DFT results

According to r2SCAN meta-GGA, a nanosheet of SnSb2Te4 (ε_biax = +3% in plane) has a theoretical Eg^dir of 0.907 eV.
According to PBE+D3, Al4P2AsSb (Cm) has a theoretical Eg^dir of 0.952 eV.
At the HSEsol level, YScTa2O8 (#3) shows a theoretical Eg^dir of 5.769 eV.
At the PBE0 level, HfSiO4 (#14) shows a theoretical Eg^dir of 5.482 eV.
At the DFT (PBEsol) level, TiSiC2 (#160) shows a theoretical Eg^dir of 1.362 eV.
According to HSE06@PBE, GaAlN2 (#156) (+3.6% equibiaxial strain in (0001)) has a theoretical Eg^dir of 3.184 eV.
In experiments on MgZnO2 (alloy, P63mc), the band gap is 4.5 eV (film). According to DFT-LDA, MgZnO2 (R3m) has a theoretical Eg^dir of 1.514 eV.
At the PBEsol0 level, NaAu7O4 (#12) shows a theoretical Eg^dir of 2.346 eV.
According to HSEsol, brannerite-type CdV2O6 (#12) has a theoretical Eg^dir of 3.547 eV.
In experiments on Ba2YNbO6 (Fm-3m), the band gap is 3.8 eV (powder, diffuse reflectance). At the GW (G₀W₀@PBE) level, double perovskite Ba2YNbO6 shows a theoretical Eg^dir of 4.385 eV.
According to r2SCAN meta-GGA, MgCd2ZnS4 (#47) (at 9 GPa) has a theoretical Eg^dir of 0.866 eV.
Measurements on GaP0.5As0.5 (alloy, F-43m) find a smallest direct gap of 2.04 eV (polycrystal, 1e+17 carriers per cm³, 300 K, electroreflectance). According to GW (G₀W₀@PBE), CuAu-ordered Ga2PAs (with the lattice vectors of Al2PAs) has a theoretical Eg^dir of 1.545 eV.
In experiments on unstrained CdS (sphalerite, F-43m), the band gap is 2.42 eV (298 K). At the HSE06@PBE level, zinc-blende CdS (F-43m) (+1% uniaxial strain along [001]) shows a theoretical Eg^dir of 2.007 eV.
According to DFT (PBE), Sc2InN3 (P-3m1) (+2.4% biaxial strain in the (0001) plane) has a theoretical Eg^dir of 2.221 eV.
At the WC level, ScGaAl2N4 (#99) (-3% strain applied along the [100] axis) shows a theoretical Eg^dir of 0.547 eV.
At the DFT (PBE) level, W3MoTe8 (#25) (+3% (010) biaxial strain, out-of-plane dimension fixed) shows a theoretical Eg^dir of 0.772 eV.